{"compound": "C4H3BrN2", "space_group": "P2_1/c", "system": "pressure: 2 GPa", "method": "r²SCAN+D3(BJ)", "V/N [Å3/atom]": 10.8, "measured": "C4H3BrN2 (P21/c) at ambient pressure: volume = 12.61 Å³/atom (193 K, diffraction)"}
{"compound": "Cd2Zn2S3Se", "space_group": "R3m", "method": "PET-MAD-S 1.6+D3(BJ) (machine-learned potential)", "bulk modulus B [GPa]": 64}
{"compound": "Mg5Pt3", "space_group": "Cmmm", "method": "optPBE-vdW", "V/N [Å3/atom]": 17.0}
{"compound": "TaCoNi2", "space_group": "Amm2", "system": "(001) plane strained biaxially by +3%, remaining dimensions unchanged", "method": "WC", "average DOS within approximately ±0.2 eV of the Fermi level [states/eV per atom]": 0.467}